First-principles data

tetragonal Ti₁₁Ag₆ (No. 139) by r2SCAN -> enthalpy of formation -0.02 eV atom⁻¹
LiMn2AsO6 (R3), metal: Li by r2SCAN+U -> cathodic limit vs. Li 3.56 V, Li capacity of the first reduction step 47 mAh/g, oxidation potential vs. Li metal 3.60 V, Li capacity of the first oxidation step 47 mAh/g
triclinic Hg₃Re₂O₈ (No. 2), non-spin-polarized by r2SCAN+rVV10 -> ρ 8.42 g/cm³, cohesive energy (E_coh) 4.45 eV atom⁻¹
monoclinic EuBeSbO₅ (No. 15) by the Hubbard-I limit (on PBEsol, with multiplets scaled to measurement) -> valence-band-to-4f charge-transfer energy 3.2 eV, rare-earth valence (Hubbard-I) 3
Mg2C (Fm-3m) by HSE06 -> calculated direct gap Eg^dir 2.34 eV
cubic RbBePO₄ (No. 216) by r2SCAN -> ρ 3.27 g/cm³, ΔE vs. competing phases 39 meV/atom, cohesive energy (E_coh) 5.40 eV atom⁻¹
tetragonal RbScSiO₄ (No. 82) by r2SCAN -> magnetic moment per atom 0.00 μB/atom
monoclinic Cs₃AlH₄I₂ (No. 5) by r2SCAN -> magnetic moment per atom 0.00 μB/atom